Calculated properties

formula & space group & experiment & functional & V/N [A^3/atom] \\
\hline
Ta4SiSb2 & I4/mcm & - & DFT-r2SCAN & 19 \\
La3Sc4Ga4 & Immm & - & DFT-r2SCAN & 25 \\
MoRu3 & P-6m2 & - & DFT-r2SCAN & 14 \\
Cs3NdTm2Se6 & C2/m & - & r²SCAN+rVV10 & 32 \\
Mg2Pd2Au7 & Immm & - & DFT-r2SCAN & 18 \\
Y2Ni3Ge & R-3m & - & DFT-r2SCAN & 16 \\
EuPdTl2 & Cmcm & volume = 24.55 Å³/atom (diffraction) & DFT-r2SCAN & 25 \\
ZrPdPt4 & C2/m & - & DFT-r2SCAN & 16 \\
Ba5In2Sn5 & C2/m & - & DFT-r2SCAN & 37 \\
NiTcI6 & P-31m & - & r²SCAN+U+rVV10 & 35 \\
FePdAl2 & P4/mmm & - & DFT-r2SCAN & 13 \\
K2Nd(NO3)5·2H2O & Fdd2 & - & DFT-r2SCAN & 13 \\
Y3RhSn3 & C2/m & - & DFT-r2SCAN & 25 \\
SrUZrS6 & P-31c & - & r²SCAN+rVV10 & 26 \\
SrMgAg2Sn2 & P-3m1 & - & DFT-r2SCAN & 25 \\
ordered Pd3Sn0.75Si0.25 & P4/mmm & - & DFT-r2SCAN & 16 \\
Ti6PtSn & Pm-3 & - & DFT-r2SCAN & 17 \\
ordered LaGa0.5Al3.5 & P4mm & - & DFT-r2SCAN & 21 \\
NaNpO4 & Cmmm & - & DFT-r2SCAN & 14 \\
CaPdPtIn5 & Imm2 & - & DFT-r2SCAN & 23 \\
Mn3Fe2Si3 & P63/mcm & - & DFT-r2SCAN & 12 \\
Sr2NiIrGe2 & Ibam & - & r²SCAN+rVV10 & 24 \\
Rb4Pa3USe8 & R-3m & - & r²SCAN+rVV10 & 31 \\
RbBaScSi3O9 & P2_1/c & volume = 14.05 Å³/atom (diffraction) & DFT-r2SCAN & 14 \\
Sc2MgAu4Sn & R-3m & - & DFT-r2SCAN & 19 \\
CrS2 & R3m & - & r²SCAN+rVV10 & 17 \\
Sc5Co2PdIn2 & P4/mbm & - & DFT-r2SCAN & 19 \\
RbAgScCl5 & C2/c & - & r²SCAN+rVV10 & 27 \\
Y4CoPt3 & Pmm2 & - & DFT-r2SCAN & 22 \\
CsSrNpBr6 & P-31c & - & r²SCAN+U & 46 \\
C12H9F6N4P & P21 & - & r²SCAN+rVV10 & 11 \\
ZnGa5Al4 & C2/m & - & DFT-r2SCAN & 18 \\